Q: What does HSEsol give for the (110) surface of CsKSe (F-43m) (14.2 Å film)?
A: The calculated E_gap is 2.43 eV.

Q: What does DFT (PBEsol) give for the orthorhombic Zn3S2Se (010) surface (#44) (17.3 Å slab)?
A: The IP is 5.76 eV.

Task: estimate the r2SCAN+D3(BJ) result for S on the Se site (S_Se) (next to 3 Hf) in trigonal HfTaSe4 (#164) (on 1 of 16 sublattice sites).
Answer: unit cell dimension a 3.610 Å, lattice parameter c 12.41 Å, mean dopant-site bond length (CN = 3) 2.512 Å and per-atom volume change ΔV/V0 -0.654 %

Q: What does optB88-vdW give for rhombohedral BaHfSbBi (#160) (remark: doubtful: it includes the strain energy of another functional's geometry)?
A: The E_f is -0.66 eV/atom.

Q: What does DFT-LDA give for the orthorhombic FeCoN (100) surface (#31) (4.2 Å slab)?
A: The density of states within about 0.2 eV of the Fermi energy is 1.252 states/eV per atom, the spin polarisation in the vicinity of the Fermi level is -53.37 % and the largest single-site spin moment (m_max) is 2.121 μB.

Task: estimate the r2SCAN meta-GGA result for Zr substituting for W (next to 4 Ge and 6 Si) in WSiGe (Pmmn) (25% Zr).
Answer: density of states within about 0.4 eV of the Fermi energy 0.231 states/eV per atom

Q: What does rigid-ion Morse (force field) give for monoclinic ZrO2 (P21/c)?
A: The V/N is 11.8 A^3/atom.
Experimentally, it has a volume of 11.70 Å³/atom (diffraction).

Q: What does DFT (PBEsol) give for rhombohedral Ni3Au2 (#166)?
A: The unit cell dimension a is 2.720 Å, the lattice parameter c is 31.28 Å, the D_calc is 14.17 g/cm³, the avg. NN distance rNN is 2.549 Å and the shortest interatomic distance is 2.388 Å.

Task: estimate the DFT (PBE) result for the cubic NiAg (110) surface (#221) (17.0 Å slab) (remark: doubtful: it includes the strain energy of another functional's geometry).
Answer: surface energy per unit area 1.24 J m-2

Q: What does r2SCAN+D3(BJ) give for the (11-20) surface of Zn2STe (P3m1) (4.0 Å film)?
A: The CBM depth below vacuum is 2.67 eV.

Q: What does PBE0@PBE give for a neutral O vacancy (site 5 of 6) in MgZnO2 (P3m1) (48-atom cell)?
A: The calculated widest DOS gap near the Fermi level EF is 3.205 eV and the calculated HOMO-LUMO energy gap ΔEHL is 3.205 eV.
Experiment gives MgZnO2 (alloy, P63mc) a band gap of 4.5 eV (film).

Task: estimate the DFT-LDA result for a sheet of VS2 (P-3m1) (4 layers).
Answer: WF 5.77 eV